Computed values

r²SCAN run on Co2NiSi6 (Immm), neutral Si vacancy (4-fold site), 36-atom cell, from the pure elements finished: formation energy E_f = 2.33 eV
HSEsol run on Sn2Sb2Te5 (Cm), (010) surface, 12.4 Å film finished: EA = 4.03 eV
r²SCAN run on ordered Ga0.75Al0.25Sb (Pmm2), substitutional Te impurity at the Sb site (Te_Sb) (next to 2 Al and 2 Ga), 1/16 substitution finished: cell parameter a = 4.351 angstrom, b-axis length = 8.748 angstrom, lattice parameter c = 6.175 angstrom, average nearest-neighbor distance at the 4-coordinate dopant site = 2.765 angstrom, relative change in volume per atom = 1.255 %
GGA-PBEsol run on ZrWAlC (P-6m2), neutral C-site vacancy (V_C), 32-atom supercell finished: density of states within about 0.4 eV of the Fermi energy = 0.573 states/eV per atom
GGA-PBEsol run on SnGeSi4O12 (C2) finished: V/N = 13.7 A^3/atom
LDA run on NaSbO3 (Pm-3m) finished: V/N = 11.8 A^3/atom [measured: NaSbO3 (R-3): volume = 12.92 Å³/atom (diffraction)]
GGA-PBE run on Cs3La3Si2I4 (Cc), neutral Si-site vacancy (V_Si) (site 1 of 2), 24-atom supercell, referenced to the pure elements finished: formation energy E_f = 2.10 eV
LDA run on Pb3Si3N8 (C2), substitutional S impurity at the N site (S_N) (site 1 of 4), 6.25% S-doped (remark: doubtful) finished: density of states within about 0.4 eV of the Fermi energy = 0.108 states/eV per atom
r²SCAN run on AlIn3O6 (R3) finished: calculated E_g = 2.60 eV
HSE06@PBE run on HfSn2S6 (R-3) finished: calculated direct gap E_g,dir = 1.887 eV
GGA-PBE run on Zn3Ge (I4/mmm) finished: cell parameter a = 4.011 angstrom, lattice parameter c = 8.067 angstrom, D_calc = 6.879 g/cm³, average nearest-neighbor distance ⟨d_NN⟩ = 2.836 angstrom, shortest interatomic distance = 2.836 angstrom
GGA-PBEsol run on ordered In0.5Ga0.5Se (R3m), ultrathin sheet, 3-layer (remark: doubtful) finished: EA = 4.94 eV
HSE run on SrF2, (111)-oriented film, thickness ~10 Å, H replacing the outermost F atoms finished: calculated direct gap E_g,dir = 6.001 eV
SevenNet-0 (machine-learned potential) run on ordered Ge0.125Si0.875 (R3), substitutional C impurity at the Ge site (C_Ge), 1/4 substitution finished: substitution energy E_sub = 1.02 eV
GGA-PBEsol run on CrSi (P213) finished: heat of formation = -0.37 eV per atom [measured: formation enthalpy = -60.41 kJ/mol, or -0.31306 eV/atom (298.15 K)]
PBE+D3 run on CuSnO2 (P4mm) finished: density of states within about 0.2 eV of the Fermi energy = 0.474 states/eV per atom, ⟨v_F⟩ = 3.123 10⁵ m/s